First-principles data

GaBiTe2 [#166]
functional: PET-MAD-S 1.6 (machine-learned potential)
lowest zone-center optical phonon frequency (negative if imaginary): 52.73 cm⁻¹

HfZr2Rh2NiAl3 [Amm2], (010) surface, 12.1 Å film
functional: r2SCAN+rVV10
surface energy γ: 2.40 J/m²

Sr3RuC4 (010) surface [#12], thickness t = 9.4 Å
functional: DFT-r2SCAN
surface energy γ: 1.21 J/m²

Ta5W4Ru, (110) film, about 9 Å thick, with Co for the outermost Ru
functional: DFT-PBEsol
near-Fermi-level density of states (DOS, window half-width ≈ 0.2 eV): 0.837 states/eV per atom

CaMnAsH (100) surface [#129], thickness t = 7.6 Å
functional: DFT-r2SCAN
near-Fermi-level density of states (DOS, window half-width ≈ 0.2 eV): 0.255 states/eV per atom
spin polarization ratio near the Fermi energy: -15.88 %
maximum atom-resolved spin moment: 4.232 Bohr magnetons

LaOBr (101) surface [#129], thickness t = 14.3 Å
functional: HSEsol
calculated minimum vertical band gap: 4.099 eV
measured: bulk LaOBr (P4/nmm): optical gap = 5.35 eV (powder, diffuse reflectance edge)

ScAl2Si [I-4m2], (100) surface, 5.8 Å film
functional: DFT-r2SCAN
near-Fermi-level density of states (DOS, window half-width ≈ 0.2 eV): 0.607 states/eV per atom

SnZnO2 [P-1], (001) surface, 22.2 Å film
functional: HLE16
ionisation energy: 6.49 eV